PBEsol, Reuss's bound at 300 K predicts that ScPdSn (space group P-62c) has a PBEsol-calculated K_Reuss at 300 K of 108.9 GPa.

PBEsol, Reuss's bound at 300 K predicts that Ba2Au2Al6Si3 (space group I4mm) has a PBEsol-calculated K_Reuss at 300 K of 73.3 GPa.

PBEsol, Reuss's bound at 300 K gives TmB2C2 (space group P4/mbm) a PBEsol-calculated K_Reuss at 300 K of 162 GPa.

PBEsol, Reuss's bound at 300 K predicts that HfAuAl (space group F-43m) has a PBEsol-calculated K_Reuss at 300 K of 130.8 GPa.

PBEsol, Reuss's bound at 300 K gives Y2RhB6 (space group Pmma) a PBEsol-calculated K_Reuss at 300 K of 192.3 GPa.

PBEsol, Reuss's bound at 300 K predicts that LaNiSb (space group P63/mmc) has a PBEsol-calculated K_Reuss at 300 K of 83.6 GPa.

PBEsol, Reuss's bound at 300 K predicts that Tm2Cd4Zn3 (space group C2/m) has a PBEsol-calculated K_Reuss at 300 K of 68.8 GPa.

Measurements on Ti3SiC2 (P63/mmc) find a bulk modulus of 206 GPa (MAX phase). PBEsol, Reuss's bound at 300 K predicts that titanium carbosilicide (space group P63/mmc) has a PBEsol-calculated K_Reuss at 300 K of 189.6 GPa.

PBEsol, Reuss's bound at 300 K predicts that CeRh4B4 (space group P42/nmc) has a PBEsol-calculated K_Reuss at 300 K of 239.5 GPa.

PBEsol, Reuss's bound at 300 K gives filled skutterudite SrRu4As12 a PBEsol-calculated K_Reuss at 300 K of 129 GPa.

PBEsol, Reuss's bound at 300 K predicts that chromium diphosphide (space group Cmc21) has a PBEsol-calculated K_Reuss at 300 K of 175.6 GPa.

In experiments on LaC2 (I4/mmm), the bulk modulus is 76.3 GPa (tetragonal CaC2-type, 300 K, synchrotron powder XRD in diamond anvil cell). PBEsol, Reuss's bound at 300 K gives tetragonal lanthanum carbide (space group I4/mmm) a PBEsol-calculated K_Reuss at 300 K of 94 GPa.

PBEsol, Reuss's bound at 300 K predicts that NaTmPb2 (space group P4/mmm) has a PBEsol-calculated K_Reuss at 300 K of 32 GPa.

PBEsol, Reuss's bound at 300 K gives TmRh2P2 (space group P-3m1) a PBEsol-calculated K_Reuss at 300 K of 152 GPa.

In experiments on LaSn3 (Pm-3m), the bulk modulus is 51.5 GPa (295 K, from elastic constants of the neutron phonon dispersion). PBEsol, Reuss's bound at 300 K predicts that L12 LaSn3 (space group Pm-3m) has a PBEsol-calculated K_Reuss at 300 K of 59 GPa.

PBEsol, Reuss's bound at 300 K predicts that ZnHf(BO3)2 (space group R-3) has a PBEsol-calculated K_Reuss at 300 K of 149 GPa.

PBEsol, Reuss's bound at 300 K gives Pd3TlH (space group Pm-3m) a PBEsol-calculated K_Reuss at 300 K of 151 GPa.

PBEsol, Reuss's bound at 300 K predicts that NaTmTl2 (space group Fm-3m) has a PBEsol-calculated K_Reuss at 300 K of 41 GPa.

PBEsol, Reuss's bound at 300 K gives Cu2Si3P5 (space group Imm2) a PBEsol-calculated K_Reuss at 300 K of 101.1 GPa.

PBEsol, Reuss's bound at 300 K gives DyNbN2 (space group P63/mmc) a PBEsol-calculated K_Reuss at 300 K of 249 GPa.

PBEsol, Reuss's bound at 300 K predicts that Th2CN (space group R-3m) has a PBEsol-calculated K_Reuss at 300 K of 163.9 GPa.

PBEsol, Reuss's bound at 300 K predicts that PrRhTl4Pb (space group P4/mmm) has a PBEsol-calculated K_Reuss at 300 K of 62.1 GPa.

PBEsol, Reuss's bound at 300 K predicts that Dy2MgSi2 (space group P4/mbm) has a PBEsol-calculated K_Reuss at 300 K of 81 GPa.

PBEsol, Reuss's bound at 300 K predicts that CaPdAs (space group P-6m2) has a PBEsol-calculated K_Reuss at 300 K of 58 GPa.

PBEsol, Reuss's bound at 300 K gives Tm2Cd5Zn2 (space group C2/m) a PBEsol-calculated K_Reuss at 300 K of 67 GPa.

PBEsol, Reuss's bound at 300 K gives Mn2Fe3B4 (space group Immm) a PBEsol-calculated K_Reuss at 300 K of 234.8 GPa.

PBEsol, Reuss's bound at 300 K gives TmHg3 (space group P63/mmc) a PBEsol-calculated K_Reuss at 300 K of 70.6 GPa.

PBEsol, Reuss's bound at 300 K predicts that Dy2Cu2As (space group P63/mmc) has a PBEsol-calculated K_Reuss at 300 K of 86 GPa.

PBEsol, Reuss's bound at 300 K predicts that Zr5Pb3Sb (space group P63/mcm) has a PBEsol-calculated K_Reuss at 300 K of 104 GPa.

PBEsol, Reuss's bound at 300 K gives thorium diboride (space group P6/mmm) a PBEsol-calculated K_Reuss at 300 K of 158 GPa.

PBEsol, Reuss's bound at 300 K predicts that Li5Pd4Zn2Ga7 (space group P-3m1) has a PBEsol-calculated K_Reuss at 300 K of 82.7 GPa.

PBEsol, Reuss's bound at 300 K predicts that GdIr4B4 (space group P42/n) has a PBEsol-calculated K_Reuss at 300 K of 243.1 GPa.